DFT results

Q: What does r2SCAN meta-GGA give for the Fe2 Ni1 (100) surface in C2/m (18.4-Å-thick slab)?
A: The net spin moment is 2.06 μB per atom.

Q: What does GGA-PBE give for Ta_W (q = 0) in Ta1 W4 Y1 in F-43m (24 atoms per supercell)?
A: The electronic density of states near the Fermi level (within about 0.4 eV) is 0.509 states/eV per atom.

Task: estimate the DFT-LDA result for the (10-10) surface of NiAs-type CrTe in P63/mmc (7.0 Å film).
Answer: work function φ 4.60 eV

Task: estimate the GGA-PBE result for the Fe1 Ni1 (11-20) surface in R-3m (7.6-Å-thick slab).
Answer: surface energy γ 2.19 J/m²

Task: estimate the PBE+D3(BJ) result for a freestanding sheet of Co3 Cr1 O8 in R-3m (2-layer slab).
Answer: mean nearest-neighbour distance 1.875 angstrom, z_max − z_min of the atomic positions 6.441 angstrom and average layer-to-layer distance 4.525 angstrom

Q: What does HSE06@PBE give for rhombohedral diindium trioxide?
A: The theoretical bandgap energy is 2.72 eV.
In the lab, it shows an optical gap of 3.7 eV (corundum (α)).

Q: What does GGA-PBE give for the CdI2-type iridium ditelluride (10-10) surface (3.4-Å-thick slab)?
A: The work function φ is 5.13 eV.
In experiments on IrTe2 (P-3m1), the work function is 5.3 eV (single crystal, (001) face, 298 K, photoemission secondary-electron edge).

Q: What does GGA-PBEsol give for the (11-20) surface of Ga2AsSb in P3m1 (8.3 Å film)?
A: The ionisation energy is 4.97 eV.

Task: estimate the GGA-PBE result for a film with its surfaces parallel to the (110) planes of Mn1 Ni2 (t ≈ 8 Å, outermost Ni atoms replaced with Fe).
Answer: mean nearest-neighbour distance 2.450 angstrom, z_max − z_min of the atomic positions 5.896 angstrom and nearest-neighbour separation between a substitutional atom and the host film 2.430 angstrom

Task: estimate the SevenNet-l3i5 (machine-learned potential) result for Co1 Ni1 Si4 in P4/mmm.
Answer: heat of formation -0.44 eV atom⁻¹

Task: estimate the DFT-LDA result for β-iron monoboride in Pnma.
Answer: net spin moment 0.61 μB per atom
In experiments on it, the saturation moment per atom is 0.56 μB (extrapolated to 0 K).

Task: estimate the PW91 result for the (10-10) surface of Al2S3 in R-3c (3.5 Å film).
Answer: theoretical bandgap energy 2.95 eV
Measurements on bulk Al2S3 (α, P61) find a band gap of 4.1 eV (300 K).